Computed values

When GaInS2 [P-6m2, #187] is calculated with PBE+D3(BJ), the mass per unit volume is 4.347 g/cm^3, the average nearest-neighbor distance is 2.441 Å, the unit-cell edge length a is 3.729 Å, the unit-cell parameter c is 15.78 Å and the ⟨d⟩ from the S site to its 3 NNs is 2.441 Å. We ran DFT (PBE) on CoFeB2 [Amm2, #38] and found that its mass per unit volume is 7.146 g/cm^3, its average nearest-neighbor distance is 1.969 Å, its unit-cell edge length a is 3.005 Å, its lattice parameter b is 2.882 Å, its unit-cell parameter c is 7.321 Å and its ⟨d⟩ from the Co site to its 7 NNs is 2.126 Å. Measurements on GeSe (Pnma) find a density of 5.6 g/cm³. When GeSe (germanium selenide) [Cmcm, #63] is calculated with rev-vdW-DF2, the mass per unit volume is 5.480 g/cm^3, the average nearest-neighbor distance is 2.530 Å, the unit-cell edge length a is 4.019 Å, the lattice parameter b is 11.28 Å, the unit-cell parameter c is 4.052 Å and the ⟨d⟩ from the Ge site to its 5 NNs is 2.789 Å. In the lab, Ge (P43212) shows a density of 5880 kg/m³ (γ, tP12, metastable, decompressed from high pressure) and a = 5.927, c = 6.969 Å (simple tetragonal st12 (Ge-III), X-ray diffraction). When germanium-III is calculated with DFT (PBE), the mass per unit volume is 5.597 g/cm^3, the average nearest-neighbor distance is 2.521 Å, the unit-cell edge length a is 6.025 Å, the unit-cell parameter c is 7.123 Å and the d_min(Ge–any atom) is 2.521 Å. When FeCo2Ni4Zn [Pmm2] is calculated with DFT (PBEsol), the mass per unit volume is 9.153 g/cm^3, the average nearest-neighbor distance is 2.447 Å, the unit-cell edge length a is 3.509 Å, the lattice parameter b is 3.539 Å, the unit-cell parameter c is 6.923 Å and the ⟨d⟩ from the Zn site to its 12 NNs is 2.491 Å. We ran DFT (PBEsol) on Bi2Sn2Pb4O13 [Imm2, #44] and found that its mass per unit volume is 8.855 g/cm^3, its average nearest-neighbor distance is 2.145 Å, its unit-cell edge length a is 7.599 Å, its lattice parameter b is 7.720 Å, its unit-cell parameter c is 10.82 Å and its ⟨d⟩ from the Bi site to its 6 NNs is 2.111 Å. We ran DFT (PBEsol) on Pb4SnC3Ge2 [P3m1, #156] and found that its mass per unit volume is 8.549 g/cm^3, its average nearest-neighbor distance is 2.355 Å, its unit-cell edge length a is 3.568 Å, its unit-cell parameter c is 19.89 Å and its avg. 1NN shell distance (Pb site) is 2.258 Å. We ran DFT (PBEsol) on TiHf2Mg [Pmm2, #25] and found that its mass per unit volume is 8.853 g/cm^3, its average nearest-neighbor distance is 2.982 Å, its unit-cell edge length a is 3.009 Å, its lattice parameter b is 14.86 Å, its unit-cell parameter c is 5.400 Å and its ⟨d⟩ from the Ti site to its 12 NNs is 3.049 Å. We ran DFT (PBEsol) on Ta2LiNaO6 [P4/mmm, #123] and found that its mass per unit volume is 6.618 g/cm^3, its average nearest-neighbor distance is 2.133 Å, its unit-cell edge length a is 5.573 Å, its unit-cell parameter c is 3.941 Å and its ⟨d⟩ from the Na site to its 12 NNs is 2.789 Å. We ran DFT (PBE) on Sn3Ge2C9 [R3m, #160] and found that its mass per unit volume is 5.938 g/cm^3, its average nearest-neighbor distance is 1.821 Å, its unit-cell edge length a is 3.022 Å, its unit-cell parameter c is 64.66 Å and its ⟨d⟩ from the C site to its 4 NNs is 1.833 Å. When HgLa4CaSe8 [I-4, #82] is calculated with DFT (PBE), the mass per unit volume is 6.313 g/cm^3, the average nearest-neighbor distance is 2.955 Å, the unit-cell edge length a is 8.990 Å, the unit-cell parameter c is 9.294 Å and the ⟨d⟩ from the Hg site to its 4 NNs is 2.913 Å. We ran DFT (PBE) on YbNaTe2 [R-3m, #166] and found that its mass per unit volume is 5.993 g/cm^3, its average nearest-neighbor distance is 3.106 Å, its unit-cell edge length a is 4.369 Å, its unit-cell parameter c is 22.69 Å and its ⟨d⟩ from the Te site to its 6 NNs is 3.155 Å.